First-principles data

formula; symmetry; system; experimental value; method; remark; result
BeAg2SnTe4; I-42m; +0.75% shear deformation between [100] and [001]; -; PET-OMAD-S (machine-learned potential); without LO-TO splitting; highest Γ-point phonon frequency 457 cm^-1
CaMgPH; R-3m; +2% (11-20) biaxial strain, out-of-plane dimension fixed; -; DFT-HSE06; -; wavenumber of the lowest-lying optical phonon at the Brillouin zone centre (negative if imaginary) 112.5 cm^-1
ordered Mg0.4Cd0.6Te; R3m; -3% (10-10) biaxial strain, out-of-plane dimension fixed; Mg0.4Cd0.6Te (alloy, F-43m): band gap = 2.35 eV (film, 5 K); DD-r²SCANH; -; calculated band-gap energy 2.5 eV
copper germanium telluride (Cu2GeTe3); Imm2; ε_biax = +2% in the (010) plane; -; DFT-HSE06; -; calculated band-gap energy 0.0 eV